Calculated properties

orthorhombic cobalt phosphosulfide [Pmn2_1], +2% uniaxial strain along [100] | PET-OMat-S (machine-learned potential) (remark: without LO-TO splitting) | highest-frequency Γ mode without LO–TO splitting 442 cm⁻¹
In3GaP4 [Pm] | PET-MAD-S 1.6+D3(BJ) (machine-learned potential) (remark: without LO-TO splitting) | highest-frequency Γ mode without LO–TO splitting 358 cm⁻¹
hexagonal ordered Ge0.5Si0.5C [P-6m2], +1.5% uniaxial strain along [1-100] | r²SCAN+D3(BJ) (remark: without LO-TO splitting) | highest-frequency Γ mode without LO–TO splitting 922 cm⁻¹
tetragonal SrNiRuGe2 [I-4m2] | MACE-MPA-0 (machine-learned potential) (remark: without LO-TO splitting) | highest-frequency Γ mode without LO–TO splitting 234 cm⁻¹
orthorhombic Au3Cu5 [Cmmm] | EAM (force field) (remark: without LO-TO splitting) | highest-frequency Γ mode without LO–TO splitting 225 cm⁻¹
α-calcium fluoride, +1.12% shear strain between [110] and [001] | LDA (remark: without LO-TO splitting) | highest-frequency Γ mode without LO–TO splitting 339 cm⁻¹ [expt.: unstrained CaF2 (fluorite, Fm-3m): highest zone-centre phonon = 320 cm⁻¹ (Raman spectroscopy)]
BiSeO [I4/mmm] | r2SCAN (remark: without LO-TO splitting) | highest-frequency Γ mode without LO–TO splitting 399 cm⁻¹
monoclinic Cu2CdSnSe3S [Cm] | PBEsol (remark: without LO-TO splitting) | highest-frequency Γ mode without LO–TO splitting 305 cm⁻¹
trigonal HgP2 [P-3m1] | r²SCAN+rVV10 (remark: without LO-TO splitting) | highest-frequency Γ mode without LO–TO splitting 540 cm⁻¹
orthorhombic KC [Immm] | r2SCAN (remark: without LO-TO splitting) | highest-frequency Γ mode without LO–TO splitting 1879 cm⁻¹ [expt.: KC (I41/acd): highest zone-centre phonon = 1821 cm⁻¹ (powder, Raman)]
L21 ScPd2In | PBEsol (remark: without LO-TO splitting) | highest-frequency Γ mode without LO–TO splitting 214 cm⁻¹
Sc4InGaN2 [P-6m2] | PBEsol (remark: without LO-TO splitting) | highest-frequency Γ mode without LO–TO splitting 469 cm⁻¹
tetragonal Cu2GaBS4 [I-4] | r²SCAN+D4 (remark: without LO-TO splitting) | highest-frequency Γ mode without LO–TO splitting 607 cm⁻¹
monoclinic ordered In0.6Ga0.4P0.4Sb0.6 [C2], +0.8% biaxial strain in the (010) plane | r2SCAN (remark: without LO-TO splitting) | highest-frequency Γ mode without LO–TO splitting 328 cm⁻¹
monoclinic ordered Ge0.75Si0.25 [C2/m] | r2SCAN (remark: without LO-TO splitting) | highest-frequency Γ mode without LO–TO splitting 401 cm⁻¹
SC16 gallium arsenide, +1.5% biaxial strain in the (111) plane | bond-order (force field) (remark: without LO-TO splitting) | highest-frequency Γ mode without LO–TO splitting 311 cm⁻¹ [expt.: unstrained GaAs (F-43m): highest zone-centre phonon = 269.1 cm⁻¹ (polycrystal, 295 K, micro-Raman)]
LaPtBiO6 [P312] | HSE06 (remark: without LO-TO splitting) | highest-frequency Γ mode without LO–TO splitting 667 cm⁻¹
hexagonal antimony selenoiodide [P6_3mc] | PET-OMat-S+D3(BJ) (machine-learned potential) (remark: without LO-TO splitting) | highest-frequency Γ mode without LO–TO splitting 201 cm⁻¹ [expt.: SbSeI (Pnma): highest zone-centre phonon = 206 cm⁻¹ (film, Raman scattering)]
tetragonal TaRh [P4/mmm] | SG4 (remark: without LO-TO splitting) | highest-frequency Γ mode without LO–TO splitting 202 cm⁻¹
Pb4Se2STe [Cm], +2% uniaxial strain along [001] | r2SCAN (remark: without LO-TO splitting) | highest-frequency Γ mode without LO–TO splitting 170 cm⁻¹
monoclinic Zn4Mg2Se4TeS [Cm] | PBEsol (remark: without LO-TO splitting) | highest-frequency Γ mode without LO–TO splitting 328 cm⁻¹
monoclinic Ag3Tl2BiO6 [C2/m], -0.8% biaxial strain in the (100) plane | PET-OMAD-S (machine-learned potential) (remark: without LO-TO splitting) | highest-frequency Γ mode without LO–TO splitting 537 cm⁻¹
Cu5ZnSe [P4/mmm] | HSE06 (remark: without LO-TO splitting) | highest-frequency Γ mode without LO–TO splitting 200 cm⁻¹
orthorhombic RaAlInTe4 [I222], +1.2% uniaxial strain along [100] | PBEsol (remark: without LO-TO splitting) | highest-frequency Γ mode without LO–TO splitting 300 cm⁻¹